Task: estimate the GGA-PBEsol result for Ti2Nb5 in C2/m, no. 12.
Answer: calculated energy gap 0.0 eV

Q: What does HISS give for carbon disulfide (CS2) in Pbcn, no. 60 (under 1 GPa pressure)?
A: The calculated energy gap is 3.9 eV.

Q: What does r²SCANh give for LiH3O2 in C2/m, no. 12 ((001)-plane biaxial strain: -1.5%)?
A: The calculated energy gap is 6.6 eV.

Q: What does HSE give for In2Ga2BAs5 in R3m?
A: The calculated energy gap is 0.0 eV.

Task: estimate the PBE0 result for TiSi3O8 in P2/m, no. 10 ((001) in-plane biaxial strain of +1.5%, no out-of-plane cell relaxation).
Answer: calculated energy gap 3.6 eV

Task: estimate the HISS result for Sc4Bi2PSe in P4/mmm.
Answer: calculated energy gap 0.0 eV

Q: What does B3LYP give for beta-gallium selenide?
A: The calculated energy gap is 2.2 eV.
Experimentally, GaSe (P63/mmc) has a band gap of 2.0 eV.

Task: estimate the HSE result for ordered Ge0.5Sn0.5S0.5Te0.5 in R3m, no. 160 (shear strain of +1.8% between the [11-20] and [0001] directions).
Answer: calculated energy gap 0.6 eV

Task: estimate the HSE result for InGa3Al4N8 in R3m.
Answer: calculated energy gap 2.4 eV

Q: What does HSE give for LaMnPtGe2 in I-4m2, no. 119 ((001) in-plane biaxial strain of -3%, no out-of-plane cell relaxation)?
A: The calculated energy gap is 0.0 eV.

Task: estimate the HSE result for CrIr2Sn in Fm-3m.
Answer: calculated energy gap 0.0 eV

Q: What does GGA-PBEsol give for BaSrHfS4 in Cmmm, no. 65 ((001)-plane biaxial strain: +0.5%)?
A: The calculated energy gap is 0.6 eV.

Q: What does B3LYP give for Ba2LaRuO6 in R-3, no. 148?
A: The calculated energy gap is 2.4 eV.

Q: What does HSE give for ZrNCl in P4/nmm?
A: The calculated energy gap is 3.4 eV.
In the lab, ZrNCl (R-3m) shows a band gap of 2.5 eV.

Q: What does HSE give for BeHgZn2Se4 in R3m, no. 160 (ε_[0001] = +2%, uniaxial)?
A: The calculated energy gap is 1.2 eV.

Task: estimate the LDA result for C18H10F2N2O4 in P-1, no. 2.
Answer: calculated energy gap 0.0 eV